First-principles data

## W4Ge3Si5 (space group Amm2), substitutional Sn impurity at the Ge site (Sn_{Ge}) (site 2 of 3), 1-in-6 replacement
r2SCAN meta-GGA results
cell length a: 3.270 Å
b: 6.550 Å
lattice parameter c: 16.04 Å
⟨dNN⟩ (dopant site, 10-fold coordination): 2.750 Å
ΔV_atom/V_atom: 2.056 %

## perovskite SrSnO3 (space group Pnma)
DFT (PBE) results
cell length a: 5.818 Å
b: 8.191 Å
lattice parameter c: 5.785 Å
crystal density: 6.127 g/cm3
mean distance to the closest neighbouring atom: 2.181 Å
shortest interatomic distance: 2.095 Å
lab value: a = 4.033 Å (perovskite, on the paper's own axes), density 6.434 g/cm³ (perovskite, from unit-cell volume)

## CuAlSSe (space group Cm), substitutional As impurity at the Se site (As_{Se}), 1 in every 9, with -2.25% equibiaxial strain parallel to (11-20) in the ordered crystal's frame
DFT (PBE) results
cell length a: 6.573 Å
b: 3.928 Å
lattice parameter c: 6.650 Å
⟨dNN⟩ (dopant site, 4-fold coordination): 2.425 Å
ΔV_atom/V_atom: -0.218 %

## Sc3InN4 (space group C2/m)
DFT (PBEsol) results
cell length a: 10.56 Å
b: 3.206 Å
lattice parameter c: 5.532 Å
crystal density: 5.497 g/cm3
mean distance to the closest neighbouring atom: 2.221 Å
β (conventional cell): 99.73 °

## Bi3SbTe6, nanosheet
r2SCAN meta-GGA results
cell length a: 4.373 Å
b: 7.581 Å
thickness between the outermost atoms: 7.527 Å

## W2ReO9 (space group Cmmm), substitutional Cl impurity at the O site (Cl_{O}) (site 1 of 4), 1-in-18 replacement
DFT (PBEsol) results
cell length a: 7.419 Å
b: 13.16 Å
lattice parameter c: 3.777 Å
⟨dNN⟩ (dopant site, 2-fold coordination): 2.476 Å
ΔV_atom/V_atom: 2.695 %

## GeSi5N8 (space group R-3m), substitutional In impurity at the Ge site (In_{Ge}), 1-in-4 replacement
DFT (PBE) results
cell length a: 5.588 Å
lattice parameter c: 13.78 Å
⟨dNN⟩ (dopant site, 6-fold coordination): 2.124 Å
ΔV_atom/V_atom: 1.623 %

## ullmannite (NiSbS)
r2SCAN meta-GGA results
cell length a: 5.930 Å
lab value: a = 5.911 Å (ullmannite)

## Sr2TiRuO6 (space group I4/m), substitutional F impurity at the O site (F_{O}) (6-fold site), 16.7% F doping
DFT (PBEsol) results
cell length a: 5.520 Å
lattice parameter c: 7.974 Å
⟨dNN⟩ (dopant site, 2-fold coordination): 2.138 Å
ΔV_atom/V_atom: 2.540 %

## TiVRuC (space group P-3m1)
DFT (PBEsol) results
cell length a: 2.887 Å
lattice parameter c: 12.95 Å

## InGaAs2 (space group Pmn21)
r2SCAN meta-GGA results
cell length a: 4.147 Å
b: 7.222 Å
lattice parameter c: 6.815 Å
crystal density: 5.442 g/cm3
mean distance to the closest neighbouring atom: 2.498 Å
shortest interatomic distance: 2.445 Å

## KLiTe (space group P4/nmm), Co substituting for Li, under +1.5% of biaxial strain in the (001) plane, 12.5% Co
DFT (PBEsol) results
cell length a: 4.849 Å
lattice parameter c: 7.478 Å
⟨dNN⟩ (dopant site, 4-fold coordination): 2.714 Å
ΔV_atom/V_atom: -0.944 %

## GeSi4C5 (space group R3m), Bi substituting for Si (site 2 of 4), 1 in 16
DFT (PBE) results
cell length a: 3.163 Å
lattice parameter c: 38.77 Å
⟨dNN⟩ (dopant site, 4-fold coordination): 2.178 Å
ΔV_atom/V_atom: 3.363 %

## R8 Ge (space group R-3), Si substituting for Ge (site 1 of 2), 1 in 32
DFT (PBE) results
cell length a: 9.992 Å
lattice parameter c: 5.970 Å
⟨dNN⟩ (dopant site, 4-fold coordination): 2.472 Å
ΔV_atom/V_atom: -0.599 %

## ScGaAl2N4 (space group Pmm2), substitutional Cd impurity at the Al site (Cd_{Al}) (site 3 of 4), 12.5% Cd doping
DFT (PBEsol) results
cell length a: 4.279 Å
b: 4.291 Å
lattice parameter c: 8.463 Å
⟨dNN⟩ (dopant site, 6-fold coordination): 2.302 Å
ΔV_atom/V_atom: 3.079 %

## Sn2SSe, nanosheet
DFT (PBEsol) results
cell length a: 4.127 Å
b: 4.210 Å
mean distance to the closest neighbouring atom: 2.615 Å
thickness between the outermost atoms: 2.787 Å
average distance from Sn to its 3 nearest neighbors: 2.753 Å

## GaAlPSb (space group Pmm2)
DFT (PBEsol) results
cell length a: 4.091 Å
b: 4.097 Å
lattice parameter c: 5.807 Å

## PtInGa (space group F-43m)
DFT (PBEsol) results
cell length a: 6.164 Å

## La2Pt3AuSi4 (space group C2)
DFT (PBEsol) results
cell length a: 6.147 Å
b: 9.896 Å
lattice parameter c: 6.115 Å

## Sc4Y2O9 (space group R3)
r2SCAN meta-GGA results
cell length a: 5.987 Å
lattice parameter c: 17.31 Å

## stannite Cu2HgGeS4 (space group I-42m), substitutional Al impurity at the Hg site (Al_{Hg}), +1.5% biaxial strain in the (001) plane, 1/4 doping
DFT (PBEsol) results
cell length a: 5.539 Å
lattice parameter c: 10.19 Å
⟨dNN⟩ (dopant site, 4-fold coordination): 2.307 Å
ΔV_atom/V_atom: -0.525 %

## MnFe2Al (space group I4/mmm), substitutional Cu impurity at the Mn site (Cu_{Mn}), 1-in-8 replacement
DFT (PBEsol) results
cell length a: 3.963 Å
lattice parameter c: 5.595 Å
⟨dNN⟩ (dopant site, 8-fold coordination): 2.446 Å
ΔV_atom/V_atom: 0.288 %

## NbS2, nanosheet
DFT (PBE) results
cell length a: 3.346 Å
thickness between the outermost atoms: 3.125 Å

## B2 LuAu (space group Pm-3m)
DFT (PBE) results
cell length a: 3.538 Å
lab value: a = 3.495 Å (diffraction)

## CdZnO2 (space group P3m1)
DFT (PBE) results
cell length a: 3.447 Å
lattice parameter c: 11.38 Å

## MoWO6 (space group P4mm)
DFT (PBE) results
cell length a: 5.324 Å
lattice parameter c: 4.078 Å

## Na7Al3O8 (space group P-1)
r2SCAN meta-GGA results
cell length a: 5.836 Å
b: 7.929 Å
lattice parameter c: 11.27 Å
lab value: a = 7.972, b = 5.851, c = 11.272 Å (X-ray diffraction, on the paper's own axes)

## LuAsO4 (space group I41/amd), substitutional P impurity at the As site (P_{As}), 1-in-8 replacement
DFT (PBEsol) results
cell length a: 6.937 Å
lattice parameter c: 6.187 Å
⟨dNN⟩ (dopant site, 4-fold coordination): 1.555 Å
ΔV_atom/V_atom: -1.120 %

## TiCuAl (space group P3m1)
DFT (PBE) results
cell length a: 2.779 Å
lattice parameter c: 6.745 Å
crystal density: 5.096 g/cm3
mean distance to the closest neighbouring atom: 2.695 Å
shortest interatomic distance: 2.657 Å

## IrCoSi2 (space group P21)
DFT (PBEsol) results
cell length a: 4.568 Å
b: 4.599 Å
lattice parameter c: 4.584 Å
crystal density: 10.60 g/cm3
mean distance to the closest neighbouring atom: 2.362 Å
β (conventional cell): 90.09 °

## NiAuSn2 (space group P-3m1)
DFT (PBE) results
cell length a: 4.171 Å
lattice parameter c: 5.369 Å
crystal density: 10.12 g/cm3
mean distance to the closest neighbouring atom: 2.667 Å
shortest interatomic distance: 2.661 Å
lab value: a = 4.124, c = 5.292 Å (single crystal, X-ray diffraction)

## alpha-quartz GeO2 (space group P3221)
DFT (PBEsol) results
cell length a: 4.988 Å
lattice parameter c: 5.693 Å
crystal density: 4.250 g/cm3
mean distance to the closest neighbouring atom: 1.754 Å
shortest interatomic distance: 1.754 Å
lab value: a = 4.99, c = 5.65 Å (α, quartz type (C8)), density 4.23 g/cm³ (hexagonal, 298 K)